crystal	space group	method	remark	volume [A^3/atom]	experiment
Mo3CrN4	P-3m1	SevenNet-l3i5 (machine-learned potential)	-	10	-
orthorhombic YTaMo₂W₂	Imm2, no. 44	MACE-MPA-0 (machine-learned potential)	-	18	-
tetragonal Sc₃Y₂N₅	I4/mmm, no. 139	DFT (PBE)	-	13	-
C16 Zr2Ni	I4/mcm	r2SCAN meta-GGA	-	18	volume = 18.32 Å³/atom (diffraction)
ScZr3N	Cmcm	DFT (PBEsol)	-	19	-
quaternary Heusler VFeCoAl	F4̄3m, no. 216	DFT (PBEsol)	-	11	-
trigonal K₃NaTeSeO₆	P3, no. 143	SevenNet-l3i5 (machine-learned potential)	-	19	-
tetragonal ordered HgTe₀.₅S₀.₅	P4̄m2, no. 115	Stillinger-Weber (force field)	-	29	-
orthorhombic ordered K₀.₅Na₀.₅Ta₀.₅Nb₀.₅O₃	Pmmm, no. 47	r2SCAN meta-GGA	-	13	-
ferroelectric LiNbO3	R3c	DFT (PBEsol)	-	11	volume = 10.63 Å³/atom (293 K, diffraction)
V2MnFe	P4/mmm	r2SCAN meta-GGA	doubtful	13	-
hexagonal WN	P6̄m2, no. 187	DFT (PBE)	-	10	volume = 10.23 Å³/atom (diffraction)
monoclinic In₂GaAl₃Sb₆	Cm, no. 8	optB88-vdW	-	32	-
rhombohedral SnZnSe₂	R3m, no. 160	MACE-MPA-0+D3(BJ) (machine-learned potential)	-	27	-
SnSi7Ge8	F-43m	DFT-LDA	-	22	-
orthorhombic AgCuAl₂	Imm2, no. 44	PET-MAD-S 1.6 (machine-learned potential)	-	15	-
Cs6OBr4	R-3c	SevenNet-0 (machine-learned potential)	-	46	-
trigonal ordered Cd₀.₅Zn₀.₅Se	P3m1, no. 156	PBE+D3(BJ)+U	-	25	-
orthorhombic Y₂Re₂AlSb	Amm2, no. 38	DFT (PBEsol)	-	20	-
orthorhombic TiSe	Pnma, no. 62	PET-OMAD-S (machine-learned potential)	-	17	volume = 17.56 Å³/atom (diffraction)
tetragonal CaC₂	I4/mmm, no. 139	PET-OMat-S (machine-learned potential)	-	16	CaC2 (P-1): volume = 16.32 Å³/atom (diffraction)
CuPt-ordered Al₀.₅Ga₀.₅As	R3m, no. 160	DFT (PBEsol)	-	23	-
Pd4S	P-421c	DFT (PBE)	-	15	-
hexagonal K₃P	P6₃/mmc, no. 194	DFT-LDA	-	32	-